compound & space group & system & method & remark & result & experiment \\
\hline
ordered Mg$_{0.75}$Cd$_{0.25}$ & I4/mmm & - & r2SCAN & - & net spin moment 0.00 μB per atom & - \\
BaMgBiAs & I4/mmm & - & r²SCAN+rVV10 & - & ω$_{p}$,mid/ω$_{p}$,max (principal values) 1 & - \\
Ba2LaSbO6 & R-3 & - & r2SCAN & - & density 6.49 g cm⁻³; E$_{compound}$ − E$_{competing}$ phases -91 meV atom⁻¹; cohesive energy 5.62 eV per atom & - \\
ScGa$_{2}$N$_{3}$ & Cmc2$_{1}$ & - & HSE06 & - & net spin moment 0.00 μB per atom & - \\
jadeite (NaAlSi2O6) & C2/c & - & r2SCAN & - & static k value 7.1 & static permittivity = 10 (jadeite, 298 K) \\
CaRhIn$_{2}$ & Cmcm & - & r2SCAN & - & cell volume per atom 22.2 A^3/atom & - \\
titanium difluoride & Fm$\bar{3}$m & - & r²SCAN+rVV10 & - & density 4.27 g cm⁻³; cohesive energy 5.48 eV per atom & TiF2 (phase not stated): density = 3.79 g/cm³ (powder, 298 K) \\
TiP$_{2}$S$_{6}$ & R3 & - & r²SCAN+rVV10 & - & net spin moment 0.00 μB per atom & - \\
cubic strontium chloride & - & - & HSE06 & - & calculated min. direct gap 6.82 eV & band gap = 7.5 eV (Cl K and L2) \\
2H-MoTe2 & P63/mmc & - & an independent-particle absorption spectrum (r²SCAN, shifted to HSE06's gap) & by direct transitions alone, 0.42 eV above the indirect gap & E(α = 1 μm⁻¹) 1.49 eV & - \\
Ni$_{3}$Ga$_{4}$Ge$_{3}$ & Im$\bar{3}$m & - & r2SCAN & - & cell volume per atom 14.9 A^3/atom & - \\
Na$_{2}$Ra & I4/mmm & - & r2SCAN & - & cell volume per atom 50.3 A^3/atom & - \\
TlIrBr6 & R-3m & - & r²SCAN with spin-orbit coupling & - & E$_{g}$ (r2SCAN+SOC) 0.49 eV; topological E$_{g}$ (r2SCAN) 0.00 eV & - \\
In$_{6}$MoO$_{12}$ & R$\bar{3}$ & temperature: 300 & Boltzmann equation in PET-MAD, on a structure that the potential relaxed and DFT didn't & - & directionally averaged lattice contribution to the thermal conductivity at 300 K (MLFF + BTE) 1.90 W/m·K; largest eigenvalue of the κ$_{l}$ tensor at 300 K (MLIP + BTE) 2.38 W/m·K; Boltzmann-transport lattice thermal conductivity κ$_{l}$ along the poorest-conducting direction at 300 K from a machine-learned force field 1.66 W/m·K; max-to-min anisotropy ratio of the phonon thermal conductivity at 300 K from BTE calculations with a machine-learned force field 1.43; directionally averaged lattice thermal conductivity κ$_{L}$ of the isotopically pure crystal at 300 K from the phonon BTE with an ML potential 1.90 W/m·K; avg. phonon linewidth/frequency (300 K, BTE, ML potential) 6.8 % & - \\
rhombohedral WCdBa$_{2}$O$_{6}$ & R-3 & - & HSE06 & - & net spin moment 0.00 μB per atom & - \\
barium samarium tantalate & C2/m & - & r2SCAN & - & formation energy from the elements -3.42 eV per atom & - \\
CsTlCO$_{3}$ & P3m1 & - & r²SCAN, of the electrons alone, at long wavelengths & - & refraction index 1.771; birefringence magnitude 0.224 & - \\
NbO$_{2}$I$_{2}$ & P$\bar{1}$ & - & r²SCAN+D4 & - & net spin moment 0.00 μB per atom & - \\
Mo$_{3}$Te$_{2}$S$_{4}$ & Cmcm & - & r²SCAN+rVV10 & - & calculated energy band gap 0.73 eV & - \\
CuBSe$_{2}$ & P$\bar{4}$m2 & - & HSE06 & - & calculated energy band gap 1.35 eV & - \\
Zr$_{2}$Ni$_{2}$GaSb & P$\bar{4}$m2 & - & r²SCAN+rVV10 & - & electron band mass 0.70 m0 & - \\
KSnBO3 & P-3m1 & - & r2SCAN & - & formation energy from the elements -2.10 eV per atom & - \\
YZr$_{3}$N$_{4}$ & Pm$\bar{3}$m & - & r2SCAN & - & cell volume per atom 12.6 A^3/atom & - \\
BeThN$_{2}$ & I$\bar{4}$2d & - & r²SCAN+rVV10 & - & minimum optical vibrational frequency 117 cm-1; highest phonon frequency at Γ with the non-analytical term correction 717 cm-1; total bandwidth of hyperbolic dispersion 214 cm-1 & - \\
LaBr$_{3}$(ClO$_{2}$)$_{2}$ & C2/m & - & evGW0 & - & calculated energy band gap 4.05 eV & - \\
KNbB2O6 & Cc & - & r2SCAN & - & high-frequency dielectric constant 3.16; minimum optical phonon frequency at q = 0 62 cm-1; highest phonon frequency at Γ with the non-analytical term correction 1507 cm-1; total bandwidth of hyperbolic dispersion 725 cm-1; ω$_{min}$ of the polar optical modes 62 cm-1 & - \\
gold(I) nitride & Pm$\bar{3}$m & - & r2SCAN & - & high-frequency dielectric constant 10.45; minimum optical phonon frequency at q = 0 8 cm-1; highest phonon frequency at Γ with the non-analytical term correction 470 cm-1 & - \\
PbGe2S4 & Ama2 & - & r²SCAN+rVV10 & - & formation energy from the elements -0.41 eV per atom & - \\
rock salt sodium fluoride & - & - & r2SCAN & - & Fröhlich α$_{e}$ 4.11; binding energy of the large electron polaron 227.4 meV; Fröhlich α$_{h}$ 11.88; ⟨ħω_LO⟩ 52 meV; clamped-ion dielectric constant ε$_{∞}$ for polaron modeling 1.82; static dielectric constant used in the polaron calculation 4.7 & - \\
Zr3Sb & Pm-3n & - & anisotropic Eliashberg theory in PBEsol & - & superconducting transition temperature from anisotropic Eliashberg theory 11.9 K & - \\
erbium monosilicide & Cmcm & - & PBEsol & - & PBEsol temperature derivative of pressure at constant volume and 300 K 2.71 MPa/K & - \\
NaH2F2(BF4) & C2 & - & r²SCAN+rVV10 & - & cell volume per atom 11.9 A^3/atom & - \\